calcite-type BaCO<sub>3</sub> was studied in DFT (PBEsol), where its mass density equals 3.930 g/cm3, its mean NN distance equals 1.571 Å, its length of lattice vector a equals 5.385 Å and its mean bond length between the Ba site and its 6 nearest neighbours equals 2.668 Å. In experiments on BaCO3 (witherite, Pnma), the density is 4.3 g/cm³.
Ni<sub>3</sub>Co<sub>3</sub>Fe<sub>2</sub> [P-4m2] (+1% equibiaxial strain in (001)) was studied in DFT-LDA, where its out-of-plane strain ε<sub>⊥</sub> for the (001) orientation equals -1.192 %.
Within DFT (PBEsol), Al<sub>2</sub>NiRh [C2/m] is found to have a mean bond length between the Ni site and its 12 nearest neighbours of 2.643 Å.
Within HSE06@PBE, hexagonal Na<sub>3</sub>Sb [P6<sub>3</sub>/mmc] ((0001) plane strained biaxially by +1.6%, remaining dimensions unchanged) is found to have a theoretical bandgap energy of 0.96 eV. In the lab, Na3Sb (hexagonal, P63/mmc) shows a band gap of 1.1 eV (n-type photocathode).
ordered InP<sub>0.25</sub>As<sub>0.75</sub> [P-43m] was studied in DFT-LDA, where its lowest zone-centre optic mode frequency (negative when imaginary) equals 52.36 1/cm.
GeTiO<sub>4</sub> [F-43m] was studied in r2SCAN meta-GGA, where its theoretical minimum direct energy gap equals 4.855 eV.
Sc<sub>2</sub>AlN<sub>3</sub> [C2/m] (C2/m-ordered, unlike-pair fraction 50%) was studied in DFT (PBE), where its formation energy from the elements equals -1.58 eV atom⁻¹.
AlCuSe<sub>2</sub> [R-3m] was studied in DFT (PBEsol), where its mass density equals 4.753 g/cm3, its mean NN distance equals 2.318 Å, its length of lattice vector a equals 3.731 Å, its cell parameter along the c axis equals 21.60 Å and its mean bond length between the Se site and its 4 nearest neighbours equals 2.470 Å. Measurements on AlCuSe2 (chalcopyrite, I-42d) find a density of 4.7 g/cm³.
Within DFT (PBE), rock salt ZrN is found to have a V/N of 12.1 Å3/atom. In experiments on it, the volume is 11.99 Å³/atom (diffraction).
Within HSE06 hybrid DFT, Mo2Se3Te [P3m1] (-2% biaxial strain in the (0001) plane) is found to have a theoretical bandgap energy of 1.09 eV. Experimentally, Mo2Se3Te (alloy, P63/mmc) has an optical gap of 1.42 eV (1 layer, photoluminescence peak).
Within DFT (PBE), stannite-type SnZnCu<sub>2</sub>S<sub>4</sub> (+1.5% strain applied along the [001] axis) is found to have a length of lattice vector a of 5.434 Å, a cell parameter along the c axis of 11.12 Å, a mass density of 4.444 g/cm3, a mean NN distance of 2.347 Å, a d<sub>min</sub>(Zn–first shell) of 2.378 Å and a longest center-to-vertex distance in the Zn coordination polyhedron of 2.378 Å. In the lab, unstrained SnZnCu2S4 (kesterite, I-42m) shows a = 5.427, c = 10.848 Å (powder, X-ray diffraction) and a density of 4.567 g/cm³ (powder, X-ray density, X-ray diffraction).
H<sub>2</sub>SeO<sub>3</sub> [P1] (under 4 GPa) was studied in rev-vdW-DF2, where its orientationally averaged effective hole mass (harmonic average) equals 1.949 m_0.